DFT results

With MGGAC, we obtain for InAl3As4 [Pmm2] a calculated Eg^dir of 2.150 eV. Calculations on WO3 [P-42_1m] with DFT-HSE06 yield a calculated Eg^dir of 2.529 eV. As measured, WO3 (P21/c) has a smallest direct gap of 3.5 eV (direct optical gap, photoelectrochemical). Calculations on Mg2CdZnSe4 [Cm] (+1.6% biaxial strain in the (001) plane, other dimensions held) with DD-r2SCANH yield a calculated Eg^dir of 3.130 eV. Calculations on Ca2SnO4 [Pbam] (P = 3 GPa) with RS-DDH yield a calculated Eg^dir of 5.609 eV. Measurements on Ca2SnO4 (Pbam) at ambient pressure find a band gap of 5.05 eV. Calculations on ordered CdS0.5Se0.5 [P-4m2] with DFT-HSE06 yield a calculated Eg^dir of 1.700 eV. Calculations on ordered Sn0.25Si0.75 [P-3m1] (P = 6 GPa) with TASK yield a calculated Eg^dir of 0.814 eV. Calculations on HgZn4SSe4 [R3m] (+1% biaxial strain in the (10-10) plane, other dimensions held) with r2SCAN+SOC yield a calculated Eg^dir of 0.517 eV. With DD-RSH-CAM, we obtain for Ba2Ca2SiGeS8 [Pm] a calculated Eg^dir of 4.520 eV. With DFT-HSE06, we obtain for PtSnS2Se [C2/m] a calculated Eg^dir of 1.724 eV and an orientationally averaged effective hole mass (harmonic average) of 0.830 mₑ. With DFT-HSE06, we obtain for Hg3Zn4Te7 [I-4m2] a calculated Eg^dir of 1.061 eV. With DFT-PBEsol, we obtain for Ag2HgZrS2TeSe [P1] a calculated Eg^dir of 0.479 eV. With DFT-r2SCAN, we obtain for Mg2Si [Fm-3m] (+3% biaxial strain in the (110) plane) a calculated Eg^dir of 1.939 eV. Measurements on unstrained Mg2Si (Fm-3m) find a smallest direct gap of 2.17 eV. Calculations on TiSi2C3 [P3m1] (-1% [0001] uniaxial strain) with TPSS yield a calculated Eg^dir of 1.278 eV. With DSH, we obtain for ordered Ba2PCl0.5Br0.5 [P2/m] a calculated Eg^dir of 2.512 eV. With DFT-HSE06, we obtain for ordered KGa0.5In0.5O2 [P2/m] a calculated Eg^dir of 4.212 eV. With DFT-r2SCAN, we obtain for Pb4CdS3Se2 [I4mm] a calculated Eg^dir of 0.889 eV. With DFT-HSE06, we obtain for InAl5As6 [P3m1] a calculated Eg^dir of 1.876 eV. With HISS+SOC, we obtain for SrZn3O4 [Pm-3m] a calculated Eg^dir of 2.627 eV. With GW (G0W0 from PBE), we obtain for rock salt NaBr [Fm-3m] a calculated Eg^dir of 6.759 eV. When it is measured, the band gap is 7.1 eV. Calculations on CdZn3Se3Te [R3m] (on the lattice of MgZn3Se3Te) with DFT-HSE06 yield a calculated Eg^dir of 1.500 eV. With r2SCANh, we obtain for β-Ge3N4 [P63/m] (at 10 GPa) a calculated Eg^dir of 4.090 eV. Calculations on AlBP2 [R3m] (+2.4% shear strain between [1-100] and [0001]) with DFT-HSE06 yield a calculated Eg^dir of 2.388 eV. With HSE06+D3(BJ), we obtain for Zr3S4Se2 [C2/m] a calculated Eg^dir of 1.308 eV. Calculations on BAl2P2As [P3m1] with rSCAN yield a calculated Eg^dir of 0.855 eV.